| Crystal | Symmetry | experimental value | Theory | Cell volume per atom [Å³ per atom] |
|---|---|---|---|---|
| intermetallic NiCu6Zn8 | Pm-3m, No. 221 | - | DFT-r2SCAN | 12.9 |
| Ni2Pb3Bi4 | Pmn21 | - | DFT-r2SCAN | 28.8 |
| CuBO2 | I-42d, No. 122 | - | r2SCAN+U | 8.1 |
| ordered MgHf0.5Zr0.5O3 | R3, No. 146 | - | DFT-r2SCAN | 11.4 |
| Cs2GeSb2 | Ibam, No. 72 | - | DFT-r2SCAN | 44.8 |
| TiFeCo2Sb2 | P-4m2 | - | DFT-r2SCAN | 16.5 |
| AgC2O2 | P21/c, No. 14 | - | r2SCAN+rVV10 | 11.8 |
| indium zirconium nitride (InZr2N2) | R3m, No. 160 | - | DFT-r2SCAN | 15.4 |
| CuAlMo2O8 | P-1 | - | DFT-r2SCAN | 19.9 |
| intermetallic VW12Pb | I4/mmm, No. 139 | - | DFT-r2SCAN | 16.7 |
| platinum niobium nitride (Pt2Nb4N3) | R-3m, No. 166 | - | DFT-r2SCAN | 12.6 |
| Ba7Fe8PdAs16O44 | Pm, No. 6 | - | r2SCAN+U | 16.1 |
| hafnium beryllium carbide (Hf5Be2C4) | P63/mmc, No. 194 | - | DFT-r2SCAN | 12.6 |
| intermetallic HfPd7 | Fm-3m, No. 225 | - | DFT-r2SCAN | 15.4 |
| intermetallic LiMg2Ni | Fm-3m, No. 225 | - | DFT-r2SCAN | 15.7 |
| tantalum triselenide | P21/m, No. 11 | - | r2SCAN+D4 | 22.1 |
| barium tin arsenide (BaSnAs2) | I-42d, No. 122 | - | r2SCAN+rVV10 | 31.1 |
| TiZnGa2 | P4/mmm | - | DFT-r2SCAN | 14.9 |
| ordered Zr1.5Ti1.5W2Te1.5Se6.5S2 | P3, No. 143 | - | DFT-r2SCAN | 24.9 |
| silicon(IV) oxide | R-3, No. 148 | SiO2 (P3121): volume 12.58 Å³/atom (diffraction) | DFT-r2SCAN | 17.1 |
| Rb3MnRh2Sn4O14 | P-1, No. 2 | - | DFT-r2SCAN | 16.6 |
| ordered CoSn1.75Ge0.25 | Amm2, No. 38 | - | DFT-r2SCAN | 17.6 |
| ordered W0.5Mo0.5Se1.5S0.5 | P-6m2, No. 187 | - | DFT-HSE06 | 22.4 |
| Sc3BO6 | Pnma | - | r2SCANh | 10.8 |
| K10NaLa9H2O18 | C2/m | - | DFT-r2SCAN | 18.6 |
| layered LiCoO2 | R-3m | volume 8.04 Å³/atom (298 K, diffraction) | DFT-HSE06 | 7.9 |
| KNi2P4 | I4/mmm | - | DFT-r2SCAN | 17.0 |
| inverse Heusler Fe2CoGe | - | - | DFT-r2SCAN | 11.5 |
| Ho3CoI3 | P21/m | - | DFT-r2SCAN | 31.0 |
| LiTlBa2Mg4Cr2O8(PO4)4 | R3, No. 146 | - | r2SCAN+rVV10 | 12.2 |
| strontium niobium oxide (Sr5Nb14O28) | P-6, No. 174 | - | DFT-r2SCAN | 14.2 |
| Li2H3IO6 | P21/m, No. 11 | - | r2SCAN+rVV10 | 9.0 |